LDA gives Ba$_2$Mg$_4$Sb$_3$As (space group Cm, no. 8) a ΔE$_{mix}$ vs. P$\bar{3}$m1 BaMg$_2$Sb$_2$ and P$\bar{3}$m1 BaMg$_2$As$_2$ of 12.19 meV/atom.
SevenNet-0 (machine-learned potential) gives dicobalt phosphide (space group Fm$\bar{3}$m, no. 225) a polycrystalline longitudinal sound velocity of 6.222 km/s, a transverse acoustic velocity v$_T$ in polycrystalline form of 2.796 km/s and a Debye temperature (elastic) of 415.6 K.
r²SCAN predicts that RuIr (space group P$\bar{3}$m1, no. 164) has an ab-plane ρ × λ of 4.910 10⁻¹⁶ Ω m² and a (ρλ)_c of 5.786 10⁻¹⁶ Ω m².
In the lab, YSe (Fm-3m) shows a volume of 23.76 Å³/atom (diffraction). GGA-PBEsol gives rock-salt yttrium monoselenide a volume of 23.1 Å3/atom.
GGA-PBEsol gives ordered Mg$_{0.25}$Zn$_{0.75}$F$_2$ (space group Immm, no. 71) a volume of 11.5 Å3/atom.
GFN1-xTB (tight binding) predicts that TiSi$_3$C$_4$ (space group P$\bar{4}$m2, no. 115) (+1% isotropic strain within the (001) plane) has a volume of 11.4 Å3/atom.
In the lab, unstrained ZnTe (F-43m) shows a bulk modulus of 51 GPa. GGA-PBEsol predicts that zinc telluride (space group F$\bar{4}$3m, no. 216) (-1.5% isotropic strain within the (110) plane) has a bulk modulus of 56 GPa.
Stillinger-Weber (force field) gives ordered Cd$_{0.5}$Zn$_{0.5}$S (space group P$\bar{4}$m2, no. 115) (+2.4% isotropic strain within the (001) plane) a lowest zone-centre optic mode frequency (negative when imaginary) of 126.8 1/cm.
LDA gives B1 scandium monosulfide (P = 7.5 GPa) a bulk modulus of 150 GPa.
LDA gives NaN3 (space group R-3m) (at 2.5 GPa) a hole eff. mass (directional harmonic avg.) of 1.953 m_0.
r²SCAN gives cubic Laves phase SrPt$_2$ a formation energy per atom of -0.95 eV per atom.
As measured, ScNiSb (F-43m) at ambient pressure has a = 6.07 Å (X-ray diffraction). GGA-PBEsol predicts that half-Heusler ScNiSb (space group F$\bar{4}$3m, no. 216) (P = 5 GPa) has a unit-cell parameter a of 5.956 angstrom, a crystal density of 7.085 g/cm^3, a ⟨d$_{NN}$⟩ of 2.579 angstrom, a distance from nickel to the closest atom in its first coordination shell of 2.579 angstrom, a largest Ni–ligand distance in the first coordination shell of 2.579 angstrom and a relative change in volume ΔV/V$_0$ of -3.897 %.
GGA-PBEsol predicts that ScAl3N4 (space group Cm) has an average distance between Al and its 4 nearest neighbours of 1.920 angstrom and an average distance between Sc and its 4 nearest neighbours of 2.035 angstrom.
Measurements on unstrained SrF2 (Fm-3m) find a volume of 15.54 Å³/atom (diffraction). PET-OMat-S (machine-learned potential) predicts that strontiofluorite (strontium fluoride) (-1.2% isotropic strain within the (001) plane) has a volume of 16.6 Å3/atom.
GGA-PBEsol predicts that β1-Cu3Al (space group Fm-3m) (+1.6% biaxial strain in the (001) plane) has a N(E) within ~0.2 eV of E$_F$ of 0.265 states/eV per atom, a mean magnitude of the group velocity on the Fermi surface of 11.79 10⁵ m/s, an orientationally averaged unscreened plasma frequency of 9.113 eV, an intraband plasma frequency ω$_p$ (E ∥ ab) of 9.139 eV, a free-carrier plasma energy in the c direction of 9.061 eV and a ⟨ρλ⟩ (orientational average) of 7.117 10⁻¹⁶ Ω m².
GGA-PBEsol predicts that zinc-blende beryllium selenide (space group F$\bar{4}$3m, no. 216) has a Poisson's ratio (Hill) of 0.226, a polycrystalline longitudinal sound velocity of 5.920 km/s, a transverse acoustic velocity v$_T$ in polycrystalline form of 3.524 km/s and a Debye temperature (elastic) of 453.0 K.
r²SCAN predicts that ZrNbSi$_2$ (space group R$\bar{3}$m, no. 166) has a lowest zone-centre optic mode frequency (negative when imaginary) of 161.2 1/cm.
GGA-PBEsol gives L12 LaPd$_3$ (space group Pm$\bar{3}$m, no. 221) (-2.4% isotropic strain within the (001) plane) (remark: without LO-TO splitting) a highest Γ-point phonon frequency of 172 1/cm.
PBEsol+D3 gives beta-lithium antimonide (uniaxial [110] strain of -0.8%) a hole eff. mass (directional harmonic avg.) of 0.271 m_0, an E$_{strain}$ of 0.241 meV/atom and a longitudinal stress in uniaxial tension (+) or compression (−) of -0.609 GPa.
GGA-PBE gives ordered In$_{0.25}$Al$_{0.75}$As (space group P$\bar{4}$3m, no. 215) a calculated min. direct gap of 1.152 eV.
GGA-PBEsol gives SrCaMg4Sb4 (space group C2/m) a hole eff. mass (directional harmonic avg.) of 0.213 m_0, a G$_{VRH}$ of 27.04 GPa, an E$_{VRH}$ of 66.70 GPa, a frequency of the highest optical mode at Γ in the computed cell of 278.5 1/cm, a ΔE$_{mix}$ vs. P$\bar{3}$m1 CaMg$_2$Sb$_2$ and P$\bar{3}$m1 SrMg$_2$Sb$_2$ of 3.870 meV/atom and a Poisson's ratio (Hill) of 0.233.
GGA-PBEsol predicts that rock-salt SnAs (space group Fm-3m) has a volume of 23.3 Å3/atom.
GGA-PBEsol gives TaMo$_3$ (space group P4/mmm, no. 123) (remark: without LO-TO splitting) a highest Γ-point phonon frequency of 256 1/cm.
GGA-PBE gives NbSiC2 (space group P3m1) (remark: doubtful: it includes the strain energy of another functional's geometry) a formation energy per atom of 0.12 eV per atom.